With r2SCAN+rVV10 with HSE06 band edges, we obtain for an Au (100)/Ag<sub>2</sub>SiS<sub>3</sub> (001) Schottky contact (remark: this method failed a lab check: a barrier's change between two metals on one substrate) an electron injection barrier of 1.19 eV and a hole injection barrier of 1.32 eV.

With r2SCAN, we obtain for Cu<sub>2</sub>Ti<sub>2</sub>Th<sub>2</sub>O (I4/mmm) a density of 9.13 g/cm^3, an energy above the convex hull of competing phases of 101 meV atom⁻¹, a cohesive energy E<sub>c</sub> of 5.44 eV/atom and a density of states at the Fermi energy of 0.85 per eV per atom.

Calculations on Zr5Si3 on InAs(110) with r2SCAN yield an interfacial energy γ of 0.121 J/m2.

Calculations on a Ga (111)/CaS (100) stack with r2SCAN+rVV10 yield a shortest film–substrate distance of 2.42 Å and a dipole potential step across the interface of 1.66 eV.

With r2SCAN, we obtain for CZTS (Cu<sub>2</sub>ZnSnS<sub>4</sub>) (I-4) a bulk elastic modulus of 77 GPa. Measurements on Cu2ZnSnS4 (I-4) find a bulk modulus of 74 GPa (ordered kesterite, 300 K, high-pressure powder XRD).

With r2SCAN+rVV10, we obtain for a KF (100)/MnSe (100) stack a work of separation W<sub>sep</sub> of 0.465 J/m2, a shortest film–substrate distance of 2.20 Å and a dipole potential step across the interface of -3.09 eV.

With r2SCAN+rVV10, we obtain for Fm-3m Pt(111) on P21/m PbTi3O7(001) a shortest film–substrate distance of 2.01 Å and a dipole potential step across the interface of 1.41 eV.

With r2SCAN+rVV10 with HSE06 band edges, we obtain for a Cu (110)/K<sub>2</sub>Te (110) Schottky contact, lattice match 3 (remark: this method failed a lab check: a barrier's change between two metals on one substrate) an electron injection barrier of 0.539 eV and a hole injection barrier of 2.24 eV.

Calculations on P4/nmm ZrSiS(001) on P63/mmc Hf(10-10) with r2SCAN+rVV10 yield a work of separation W<sub>sep</sub> of 2.40 J/m2, a shortest film–substrate distance of 2.47 Å and a junction contact potential of 0.915 eV.

With r2SCAN+rVV10, we obtain for a SrO (100)/GeSe (001) stack a work of separation W<sub>sep</sub> of 0.786 J/m2, a shortest film–substrate distance of 1.87 Å and a dipole potential step across the interface of -2.32 eV.

With r2SCAN+rVV10, we obtain for PtSeS on MoSeTe an interlayer binding energy of 16.5 meV/Å^2, an interfacial distance of 3.59 Å and an interlayer dipole step of 0.279 eV.

With r2SCAN+rVV10 with HSE06 band edges, we obtain for the 2D heterostructure In2Se3-tet/HfNBr a conduction band step from HfNBr to In<sub>2</sub>Se<sub>3</sub>-tet of 0.0371 eV.

With r2SCAN+rVV10, we obtain for the 2D heterostructure WTe<sub>2</sub>/HfSe<sub>2</sub> (remark: unreliable, as it has next to no gap) an interlayer binding energy of 15.8 meV/Å^2, an interfacial distance of 3.66 Å and an interlayer dipole step of -0.147 eV.

Calculations on a film of V (110) on Al<sub>2</sub>O<sub>3</sub> (0001) (corundum type) with r2SCAN+rVV10 with HSE06 band edges yield an electron injection barrier of 3.89 eV.

With r2SCAN+rVV10, we obtain for P63/mmc Ti(0001) on 4H SiC(0001)A, fit 3 (remark: this method failed a lab check: work of separation) a work of separation W<sub>sep</sub> of 7.17 J/m2.

With HSE06 + SOC, we obtain for In0.5Al0.125Ga0.375As/In0.4375Al0.5625As0.75P0.25 on InP(001) a conduction band step from In<sub>0.5</sub>Al<sub>0.125</sub>Ga<sub>0.375</sub>As to In<sub>0.4375</sub>Al<sub>0.5625</sub>As<sub>0.75</sub>P<sub>0.25</sub> of 0.586 eV, a valence band step from In<sub>0.4375</sub>Al<sub>0.5625</sub>As<sub>0.75</sub>P<sub>0.25</sub> to In<sub>0.5</sub>Al<sub>0.125</sub>Ga<sub>0.375</sub>As of 0.260 eV, a theoretical bandgap of In<sub>0.5</sub>Al<sub>0.125</sub>Ga<sub>0.375</sub>As of 0.825 eV and a theoretical bandgap of In<sub>0.4375</sub>Al<sub>0.5625</sub>As<sub>0.75</sub>P<sub>0.25</sub> of 1.67 eV.

With r2SCAN+rVV10 with HSE06 band edges, we obtain for Fd-3m ScNi2(100) on Fm-3m CaO(100) (remark: this method failed a lab check: a barrier's change between two metals on one substrate) an electron injection barrier of 1.12 eV and a hole injection barrier of 4.20 eV.

With r2SCAN, we obtain for Hf<sub>3</sub>Ca<sub>2</sub>O<sub>8</sub> (C2/m) a volume of 14.1 Å³ per atom.

Calculations on a TmMg (111)/CdF<sub>2</sub> (111) Schottky contact, lattice match 3 with r2SCAN+rVV10 with HSE06 band edges (remark: this method failed a lab check: a barrier's change between two metals on one substrate; 4f levels left out) yield an electron injection barrier of -0.0194 eV and a hole injection barrier of 5.24 eV.

With r2SCAN+rVV10, we obtain for a BaPd (010)/HfPdSn (100) stack (remark: this method failed a lab check: work of separation) a work of separation W<sub>sep</sub> of 1.45 J/m2.

With r2SCAN, we obtain for Pb dissolved in Cu at 800 K a grain boundary segregation free energy of -0.847 eV, a grain boundary segregation energy for the lowest-energy site of -1.33 eV and an excess volume per solute atom of 14.3 Å³.

With r2SCAN, we obtain for Zn<sub>2</sub>BeP<sub>2</sub> (P4<sub>2</sub>/nmc) a bulk elastic modulus of 76 GPa.

With dielectric-dependent PBE0, we obtain for Lu<sub>0.7</sub>Al<sub>0.3</sub>O<sub>0.91</sub>N<sub>0.39</sub>/4H-SiC (remark: a learned potential made the glass) a theoretical E<sub>g</sub> of the dielectric of 4.12 eV.

With r2SCAN+rVV10, we obtain for a NaBiO<sub>3</sub> (0001)/BaSb<sub>2</sub>O<sub>6</sub> (11-20) stack a work of separation W<sub>sep</sub> of 0.615 J/m2, a shortest film–substrate distance of 2.27 Å and a dipole potential step across the interface of -1.05 eV.

Calculations on P63/mmc Co(0001) on P-62m Pd2Si(0001) with r2SCAN+rVV10 yield a work of separation W<sub>sep</sub> of 3.40 J/m2, a shortest film–substrate distance of 2.52 Å and a junction contact potential of 0.603 eV.

Calculations on monolayer PtTe<sub>2</sub> supported on VSe<sub>2</sub> with r2SCAN+rVV10 yield a W<sub>ad</sub> (unrelaxed) of 0.317 J/m2, a vertical separation d<sub>z</sub> at the interface of 3.35 Å, a work function Φ of the contact of 5.22 eV and an E<sub>vac</sub>(with sheet) − E<sub>vac</sub>(without sheet) of -0.503 eV.

With r2SCAN+rVV10, we obtain for P21/m MoTe2(001) on P21/c HfO2(11-1) (remark: this method failed a lab check: work of separation) a work of separation W<sub>sep</sub> of 0.494 J/m2.

Calculations on Ti<sub>6</sub>Sc<sub>5</sub>B<sub>10</sub>C<sub>6</sub> (P3m1) with r2SCAN+rVV10 yield a density of 4.24 g/cm^3, an energy above the convex hull of competing phases of 15 meV atom⁻¹, a cohesive energy E<sub>c</sub> of 6.87 eV/atom and a density of states at the Fermi energy of 0.20 per eV per atom.

With r2SCAN+rVV10 with HSE06 band edges, we obtain for the TeO<sub>3</sub> (0001)/ZnGeO<sub>3</sub> (0001) heterojunction a valence band step from ZnGeO<sub>3</sub> to TeO<sub>3</sub> of 0.0371 eV and a conduction band step from ZnGeO<sub>3</sub> to TeO<sub>3</sub> of -1.28 eV.

Calculations on Na in Cu at 800 K with r2SCAN yield a grain boundary segregation free energy of -0.741 eV, a grain boundary segregation energy for the lowest-energy site of -0.889 eV and an excess volume per solute atom of 7.10 Å³.

With r2SCAN+rVV10, we obtain for a PbI<sub>2</sub> (0001) [4H polytype]/TiO<sub>2</sub> (101) [P4<sub>2</sub>/mnm] stack a work of separation W<sub>sep</sub> of 0.212 J/m2, a shortest film–substrate distance of 3.26 Å and a dipole potential step across the interface of -0.131 eV.

Calculations on an AgCl (100)/Sr<sub>2</sub>TiO<sub>4</sub> (001) stack with r2SCAN+rVV10 yield a work of separation W<sub>sep</sub> of 1.10 J/m2, a shortest film–substrate distance of 2.36 Å and a dipole potential step across the interface of 2.34 eV.